DFT results

* orthorhombic titanium orthosilicate in Pmmm: revTPSS volume 9.3 Å3/atom
* orthorhombic lutetium scandium indium oxide (Lu<sub>3</sub>Sc<sub>3</sub>In<sub>2</sub>O) in Fmm2: GGA-PBEsol volume 20.8 Å3/atom
* inverse perovskite Ba3PbO in Pm-3m: r²SCAN volume 33.1 Å3/atom [measured: volume 32.54 Å³/atom (diffraction)]
* orthorhombic Be<sub>8</sub>Hf<sub>3</sub>Zr intermetallic in Fmmm: HSE volume 13.2 Å3/atom
* orthorhombic Pb<sub>5</sub>STe<sub>4</sub> in Immm: GGA-PBEsol volume 31.9 Å3/atom
* Y3NpH8 in Pm-3m: GGA-PBEsol (remark: not the ground state) volume 11.5 Å3/atom
* rhombohedral AlZnPS in R3m: r²SCAN volume 20.0 Å3/atom
* tetragonal caesium lead bromide: GGA-PBEsol volume 39.2 Å3/atom [measured: CsPbBr3 (Pnma): volume 39.66 Å³/atom (293 K, diffraction)]
* trigonal Li<sub>2</sub>H<sub>6</sub>PtO<sub>6</sub> in P-3: HSE06+D3 volume 7.3 Å3/atom
* SbInSeTe2 in R3m: rev-vdW-DF2 volume 30.1 Å3/atom
* tetragonal KHBr<sub>2</sub> in I4/mcm: r²SCAN volume 27.7 Å3/atom
* monoclinic W<sub>3</sub>Si<sub>5</sub>Ge in C2: GGA-PBEsol volume 13.6 Å3/atom
* orthorhombic Zn<sub>3</sub>Hg<sub>2</sub>Se<sub>4</sub>Te in Imm2: GGA-PBEsol volume 26.0 Å3/atom
* monoclinic gallium aluminum nitride (GaAlN<sub>2</sub>) in Cm: r²SCAN volume 10.9 Å3/atom
* rhombohedral Ta<sub>5</sub>Nb<sub>2</sub>Ni<sub>6</sub> intermetallic in R-3m: r²SCAN volume 14.3 Å3/atom
* tetragonal Bi<sub>2</sub>La<sub>2</sub>O<sub>4</sub>IBr<sub>3</sub> in I4mm: r²SCAN+D3(BJ) volume 22.7 Å3/atom
* antiperovskite Sr<sub>3</sub>GeO in Pnma: GGA-PBEsol volume 25.2 Å3/atom [measured: volume 25.73 Å³/atom (diffraction)]
* tetragonal Fe<sub>5</sub>GaAl<sub>4</sub> intermetallic in P4/mmm: GGA-PBEsol volume 11.5 Å3/atom
* monoclinic ruthenium iridium sulfide (RuIrS<sub>4</sub>) in P2<sub>1</sub>/c: GGA-PBEsol volume 14.8 Å3/atom
* tetragonal MoW<sub>2</sub>Ge<sub>3</sub>Si<sub>3</sub> in I4mm: PET-OMAD-S (machine-learned potential) volume 14.1 Å3/atom
* orthorhombic gallium monoselenide in Amm2: rev-vdW-DF2 volume 24.9 Å3/atom [measured: GaSe (P63/mmc): volume 24.13 Å³/atom (diffraction)]
* tetragonal ScMnPb intermetallic in P4/nmm: HSE volume 22.4 Å3/atom
* WCoGe in Pnma: HSE volume 13.1 Å3/atom
* triclinic Al<sub>2</sub>Ga<sub>2</sub>In<sub>2</sub>N<sub>3</sub>AsP<sub>2</sub> in P1: GGA-PBEsol volume 16.9 Å3/atom